Volume: theory against experiment

C12H16AgBF4N4O2 (P-4)
- calculated, r²SCAN+rVV10: 10.11 Å³/atom
- measured: 11.48 Å³/atom (293 K, diffraction)

(C4H4N2)(C6H2O4Cl2) (P-1)
- calculated, rVV10: 11.53 Å³/atom
- calculated, HSE06+D3(BJ): 11.91 Å³/atom
- calculated, r²SCAN+D3(BJ): 11.49 Å³/atom
- calculated, r²SCAN+rVV10: 11.28 Å³/atom
- calculated, r²SCAN+D4: 11.58 Å³/atom
- calculated, HSE06+D3: 12.03 Å³/atom
- measured: 11.90 Å³/atom (150 K, diffraction)

Na4Al3Si3O12Br (P-43n)
- calculated, r²SCAN: 15.45 Å³/atom
- measured: 15.48 Å³/atom (293 K, diffraction)

(CH6N3)(C3H2O5N5)·H2O (P-1)
- calculated, r²SCAN+rVV10: 8.55 Å³/atom
- measured: 9.00 Å³/atom (150 K, diffraction)

CuGaCl4 (P-42c)
- calculated, optB86b-vdW: 23.94 Å³/atom
- calculated, r²SCAN: 24.93 Å³/atom
- calculated, HSE06: 27.09 Å³/atom
- calculated, rev-vdW-DF2: 24.23 Å³/atom
- calculated, r²SCAN+U+rVV10: 23.77 Å³/atom
- calculated, r²SCAN+D4: 23.98 Å³/atom
- calculated, GGA-PBE: 27.34 Å³/atom
- calculated, r²SCAN+rVV10: 23.57 Å³/atom
- measured: 24.90 Å³/atom (288 K, diffraction)

CsUNbO6 (P21/c)
- calculated, r²SCAN: 19.03 Å³/atom
- calculated, r²SCAN+rVV10: 18.35 Å³/atom
- calculated, r²SCAN+U: 19.04 Å³/atom
- measured: 18.50 Å³/atom (diffraction)

Y2OS2 (P21/c)
- calculated, GGA-PBEsol: 18.65 Å³/atom
- calculated, HSE06: 19.14 Å³/atom
- calculated, r²SCAN+D4: 19.15 Å³/atom
- calculated, r²SCAN+rVV10: 19.12 Å³/atom
- calculated, GGA-PBE: 19.46 Å³/atom
- calculated, SevenNet-0 (machine-learned potential): 19.6 Å³/atom
- calculated, r²SCAN: 19.32 Å³/atom
- measured: 19.20 Å³/atom (293 K, diffraction)

C4H12N2S2Zn (C2/c)
- calculated, r²SCAN+rVV10: 9.72 Å³/atom
- measured: 10.34 Å³/atom (295 K, diffraction)

B4COCl6 (R3m)
- calculated, r²SCAN+D3(BJ): 21.32 Å³/atom
- calculated, rev-vdW-DF2: 21.01 Å³/atom
- calculated, PET-MAD-S 1.6+D3(BJ) (machine-learned potential): 21.33 Å³/atom
- calculated, HSE06+D3: 23.04 Å³/atom
- calculated, LDA: 19.25 Å³/atom
- calculated, optB88-vdW: 20.49 Å³/atom
- calculated, vdW-DF2: 21.77 Å³/atom
- calculated, SevenNet-l3i5+D3(BJ) (machine-learned potential): 22.53 Å³/atom
- measured: 22.69 Å³/atom (292 K, diffraction)

PbV2(P2O7)2 (P-1)
- calculated, PBE+U: 13.07 Å³/atom
- calculated, SevenNet-l3i5 (machine-learned potential): 13.07 Å³/atom
- calculated, GGA-PBE: 12.9 Å³/atom
- calculated, PBEsol+U: 12.24 Å³/atom
- calculated, r²SCAN+U: 12.45 Å³/atom
- measured: 12.33 Å³/atom (diffraction)

Cu2VO4(OH) (P212121)
- calculated, r²SCAN+U: 10.76 Å³/atom
- calculated, r²SCAN: 10.74 Å³/atom
- measured: 10.77 Å³/atom (293 K, diffraction)

CsCuNpS3 (Cmcm)
- calculated, r²SCAN+rVV10: 25.86 Å³/atom
- calculated, LDA: 23.86 Å³/atom
- calculated, r²SCAN: 26.57 Å³/atom
- calculated, MACE-MPA-0 (machine-learned potential): 26.96 Å³/atom
- calculated, CHGNet 0.3.0 (machine-learned potential): 26.17 Å³/atom
- calculated, GGA-PBEsol: 24.88 Å³/atom
- measured: 25.55 Å³/atom (100 K, diffraction)

Ag25Bi3O18 (P-3)
- calculated, r²SCAN+rVV10: 15.55 Å³/atom
- calculated, r²SCAN: 15.87 Å³/atom
- measured: 15.77 Å³/atom (diffraction)

(NH4)2Pd(C2O4)2·2H2O (P21/c)
- calculated, r²SCAN+rVV10: 9 Å³/atom
- measured: 9.69 Å³/atom (298 K, diffraction)

BaEr2CoO5 (Immm)
- calculated, GGA-PBE: 13.58 Å³/atom
- calculated, rigid-ion Morse (force field): 13.78 Å³/atom
- calculated, GGA-PBEsol: 13.06 Å³/atom
- calculated, r²SCAN+U: 13.5 Å³/atom
- calculated, PET-OMat-S (machine-learned potential): 13.83 Å³/atom
- measured: 13.67 Å³/atom (diffraction)

C4H10K2O12P4Zn2 (P-1)
- calculated, r²SCAN+rVV10: 10.93 Å³/atom
- measured: 11.18 Å³/atom (293 K, diffraction)